First-principles data

According to PBEsol+U+SOC, nickel(II) orthosilicate spinel (-1.5% uniaxial deformation along [111]) has a largest spin moment on one atom of 1.781 μB and a largest orbital moment on one atom, in size of 0.195 μB. In experiments on unstrained Ni2SiO4 (Pnma), the ordered moment is 2.03 μB (for Ni, 2 K, neutron powder diffraction).